Calculations on LiCdFeF6 in P-31c with PBE+U yield a formation energy per atom of -2.75 eV per atom.

Calculations on Ag1 Al6 Co1 Cu2 in #156 (+6.75% shear strain between [1-100] and [11-20]) with DFT (PBEsol) yield an average nearest-neighbor distance of 2.408 Å, a smallest first-neighbour distance of aluminum of 2.348 Å and a maximum distance from Al to its first-shell neighbors of 3.148 Å.

Calculations on CdI2-type TiTe₂ (+3% biaxial strain in the (0001) plane) with PBE+D3(BJ) yield an atomic volume of 26.2 Å³/atom. Measurements on unstrained TiTe2 (P-3m1) find a volume of 26.76 Å³/atom (diffraction).

With revTPSS, we obtain for Pt a bulk modulus of 291 GPa. When it is measured, the bulk modulus is 282.7 GPa (298 K).

With PET-OMat-S (machine-learned potential), we obtain for Ta2Nb3N5 in P-6m2 a formation energy per atom of -1.17 eV per atom.

With r2SCAN meta-GGA, we obtain for Na2TaNbO6 in P4/mmm (remark: doubtful: it includes the strain energy of another functional's geometry) a formation energy per atom of -2.80 eV per atom.

Calculations on ZrSiO4 in F-43m with LAK yield a lowest ω_opt(Γ) (< 0 if imaginary) of 38.84 cm⁻¹.

With DFT (PBEsol), we obtain for Al1 In1 N3 Sc1 in #8 (-3.6% biaxial strain in the (001) plane) (remark: doubtful) a directional harmonic mean hole mass ⟨1/mh*⟩⁻¹ of 0.818 m_0.

Calculations on ordered Cs₀.₇₅Rb₀.₂₅F in #65 with DFT (PBE) yield an electron effective mass of 0.44 m_0.

Calculations on ordered GaAs₀.₅Sb₀.₅ in #160 (+1.5% uniaxial strain along [0001]) with DFT (PBEsol) yield an atomic volume of 25.8 Å³/atom.

Calculations on Sc6 Te2 Ti1 in #189 with MACE-MPA-0 (machine-learned potential) yield a lowest ω_opt(Γ) (< 0 if imaginary) of 72.22 cm⁻¹.

Calculations on a 2D sheet of Bi1 Sb2 Sc1 Se2 Te4 (+3% uniaxial strain along a shortest lattice vector) with DFT (PBE) yield an electron effective mass of 0.18 m_0.

With DFT (PBE), we obtain for Cs1 K1 O1 in #216 an electron effective mass of 0.36 m_0.

Calculations on Al1 B1 N2 in #187 with r2SCAN meta-GGA (remark: doubtful: it includes the strain energy of another functional's geometry) yield a formation energy per atom of -0.59 eV per atom.

With r2SCAN+rVV10, we obtain for Y4PTe3 in Pm-3m (remark: doubtful) a density of states within about 0.2 eV of the Fermi energy of 0.524 states/eV per atom.

Calculations on ordered Hg₀.₅Cd₀.₅Se in #156 with DFT (PBEsol) yield a lowest ω_opt(Γ) (< 0 if imaginary) of 26.04 cm⁻¹.